Simulation summary

crystal & symmetry & case & measured & method & remark & result \\
\hline
ScGe2GaTe5 & P3m1, No. 156 & (0001) in-plane biaxial strain of +1% & - & rVV10 & - & strain perpendicular to the (0001) plane -1.400 % \\
RbNaHI & P4mm, No. 99 & +2% uniaxial deformation along [001], cell otherwise fixed & - & GGA-PBEsol & - & theoretical min. direct gap 3.461 eV \\
Pb2SSe & R-3m, No. 166 & - & - & PW91 & doubtful: it includes the strain energy of another functional's geometry & ΔE (vs. R3m phase) -224.9 meV/atom \\
Sn2CO2 & I-4m2, No. 119 & - & - & MACE-MPA-0+D3(BJ) (machine-learned potential) & - & ΔHf -0.60 eV per atom \\
FeAlNP & P3m1 & - & - & GGA-PBE & not the ground state & D_calc 3.550 g cm⁻³; average nearest-neighbor distance 2.020 Å; lattice parameter along the a axis 3.392 Å; cell parameter along the c axis 6.000 Å; mean distance between the phosphorus site and the 4 closest atoms 2.334 Å \\
TiPtSi & Pnma, No. 62 & at the lattice parameters of ZrPtSi & - & GGA-PBE & - & theoretical band gap 0.00 eV \\
TlTcO4 & I41/a & - & - & B3LYP & - & theoretical min. direct gap 3.474 eV \\
epsilon-Hf3N2 & - & - & - & GGA-PBEsol & - & DOS within ~0.2 eV of EF 0.319 states/eV per atom \\
CrVO2F4 & P31 & - & - & PBE+U & - & V/N 12.6 Å^3/atom \\
Cs4WTeO6 & P3, No. 143 & - & - & DFT-LDA & - & V/N 25.0 Å^3/atom \\
ScTaC2 & R-3m, No. 166 & - & - & revPBE & - & DOS within ~0.2 eV of EF 0.144 states/eV per atom \\
Ca2AlTaO6 & I4/m, No. 87 & -3% uniaxial deformation along [100], cell otherwise fixed & - & DFT-LDA & - & average nearest-neighbor distance 1.967 Å; d_min(Al–first shell) 1.849 Å; longest Al–X distance (X = first-shell neighbor) 1.873 Å \\
NbTi2Si2Ge & P2/m, No. 10 & - & - & rSCAN & doubtful: it includes the strain energy of another functional's geometry & ΔHf -0.46 eV per atom \\
HfPt2Se6 & C2/m, No. 12 & - & - & PBE+D3(BJ) & - & lowest Γ-point phonon frequency excluding acoustic modes (imaginary reported as negative) -47.28 cm⁻¹ \\
TiPt3Si4 & Pm, No. 6 & (001) in-plane biaxial strain of +1.5% & - & GGA-PBE & - & longest Pt–X distance (X = first-shell neighbor) 3.055 Å; strain perpendicular to the (001) plane -1.546 % \\
α′-Ag3In & - & - & Ag3In (alloy, P63/mmc): Young's modulus = 82.3 GPa (303 K, nanoindentation) & PET-OMAD-S (machine-learned potential) & - & G_Hill 21.01 GPa; E_Hill 58.64 GPa; c11 108.6 GPa; c12 86.50 GPa; c44 32.20 GPa; Hill-averaged Poisson ratio 0.396 \\